With DFT (LDA), we obtain for hexagonal VB2 a density of states within about 0.2 eV of the Fermi level of 0.384 states/eV per atom, a mean Fermi velocity of 5.158 10⁵ m/s, a shear modulus (Hill average) of 267.8 GPa, a Young's modulus (Hill average) of 626.3 GPa, an elastic constant C11 of 742.5 GPa and an elastic constant C12 of 132.7 GPa. In the lab, it shows a Young's modulus of 510 GPa.

Calculations on Zr2AlLiO6 in Pmm2 with DFT-r2SCAN yield a volume of 12.8 Å³/atom.

Calculations on AgPt2IrO6 in R3 with SevenNet-0 (machine-learned potential) yield an elastic constant C44 of 28.66 GPa, a Poisson's ratio (Hill average) of 0.399, a longitudinal speed of sound in a polycrystal of 3.829 km/s, a transverse speed of sound in a polycrystal of 1.572 km/s and an elastic Debye temperature of 231.8 K.

Calculations on Zn3Pd4Mg in P4/mmm with r2SCAN+rVV10 yield a density of states within about 0.2 eV of the Fermi level of 0.213 states/eV per atom.

Calculations on Ga2CaSr2As4 in C2/m with DFT-HSE06 yield a theoretical smallest direct gap of 0.454 eV.

Calculations on Mn23C6 in Fm-3m (at 6 GPa) with DFT-PBEsol (remark: doubtful) yield a lattice constant a of 10.17 Å, a density of 8.440 g/cm³, a mean distance to the nearest neighbour of 2.056 Å, a shortest distance from C to its first shell of neighbours of 2.013 Å, a longest distance from C to its first shell of neighbours of 2.034 Å and a change in volume of -2.179 %. Experiment gives Mn23C6 (Fm-3m) at ambient pressure a density of 7.478 g/cm³ (X-ray). Experiment gives Mn23C6 (complex fcc, Fm-3m) at ambient pressure a = 10.585 Å.

With DFT-HSE06, we obtain for CsGeSbBr6 in P312 a volume of 41.9 Å³/atom.

With PET-OMat-S (machine-learned potential), we obtain for Pt3Lu2Mg2 in R-3m a bulk modulus of 93 GPa.

Calculations on GeSiO4 in F-43m with DFT-HSE06 (remark: without LO-TO splitting) yield a top optical phonon of 1178 cm-1.

With DFT-HSE06, we obtain for GaB5N3P3 in Cm (remark: doubtful: it includes the strain energy of another functional's geometry) an energy of formation of -0.21 eV/atom.

With HSE06+BSE, we obtain for VNbSc2O8 in Amm2 a binding energy of the lowest direct exciton of 1.329 eV, an energy of the lowest bright exciton of 3.706 eV and a refractive index at 589 nm with excitons of 2.151.

Calculations on GeSc2S2Te2 in Imm2 (ε_[010] = +0.75%, uniaxial) with r2SCAN+rVV10 yield an energy relative to the unstrained cell of 0.626 meV/atom and a uniaxial stress, positive in tension of 1.056 GPa.

Calculations on Co2RhMgC in P4/mmm (+2.25% biaxial strain parallel to (001)) with DFT (LDA) (remark: doubtful: the smearing may have much effect on the result) yield a net moment of 0.14 μB/atom.

Calculations on AgCu2Al4 in Cmmm (on the lattice of RhCu2Al4) with DFT-r2SCAN yield a theoretical band gap of 0.00 eV.

Calculations on Ni2PtCo3W2 in Pmm2 (in the Fe2Co3PtNi2 lattice) with DFT-HSE06 yield a density of states within about 0.2 eV of the Fermi level of 0.656 states/eV per atom.

Calculations on chalcostibite CuSbS2 in Pnma (ε_[010] = -3.6%, uniaxial) with DFT-HSE06 yield a theoretical smallest direct gap of 1.980 eV, an energy relative to the unstrained cell of 7.709 meV/atom and a uniaxial stress, positive in tension of -3.197 GPa. Measurements on unstrained CuSbS2 (Pnma) find a smallest direct gap of 1.6 eV (300 K, optical absorption).

With PET-OMat-S (machine-learned potential), we obtain for AgCo2Zr2 in Immm an energy of formation of -0.20 eV/atom.

With RS-DDH, we obtain for CdZnTe2 in P-4m2 (ε_[110] = -3%, uniaxial) a theoretical smallest direct gap of 1.498 eV.

Calculations on GeSe2 in I-42d with DFT-r2SCAN yield a mean electron mass of 0.66 m_e.

With HSEsol, we obtain for Ru8Si in I4/mmm a theoretical band gap of 0.00 eV.

Calculations on V5Nb in P-3m1 with vdW-DF2 yield a theoretical band gap of 0.00 eV.

Calculations on kesterite-type ZnCu2GeS4 with DFT-HSE06 yield a theoretical smallest direct gap of 2.000 eV, a hole mass (harmonic mean over directions) of 0.536 m_e, a shear modulus (Hill average) of 35.44 GPa, a Young's modulus (Hill average) of 91.99 GPa, an elastic constant C11 of 104.3 GPa and an elastic constant C12 of 59.27 GPa. In the lab, ZnCu2GeS4 (I-4) shows a band gap of 2.25 eV (single crystal, spectroscopic ellipsometry at room temperature).

With r2SCAN+SOC, we obtain for monoclinic fergusonite NbLuO4 a hole mass (harmonic mean over directions) of 1.916 m_e.

With PET-OMat-S+D3(BJ) (machine-learned potential), we obtain for MoCl6 in P-31m a volume of 25.1 Å³/atom.

With DFT-PBEsol, we obtain for mu-Co7Mo6 (+2.4% [0001] uniaxial strain, lateral dimensions fixed) a density of states within about 0.4 eV of the Fermi level of 1.238 states/eV per atom, a spin polarisation near the Fermi level of -5.09 %, a largest spin moment on one atom of 0.994 μB, an energy relative to the unstrained cell of 10.93 meV/atom and a uniaxial stress, positive in tension of 11.91 GPa.

Calculations on Mn3MgSeTe3 in Amm2 with DFT-HSE06 (remark: not the ground state) yield a net moment of 1.88 μB/atom.

With BEEF-vdW, we obtain for Al5Pt4Mn in P4/mmm a net moment of 0.20 μB/atom.

With AM05, we obtain for RuCs2Cl5Br in I4mm a net moment of 0.22 μB/atom.

Calculations on Co4Si in I4/m (all spins aligned parallel) with WC yield a net moment of 0.85 μB/atom.

Calculations on Tl2O6BrCl in R3m with DFT-HSE06 yield an energy of formation of -0.18 eV/atom.

Calculations on OsCaF6 in R-3m with PBEsol+SOC yield a net moment of 0.18 μB/atom.

With DFT-PBEsol, we obtain for chalcopyrite GaCuTe2 in I-42d a volume of 26.9 Å³/atom.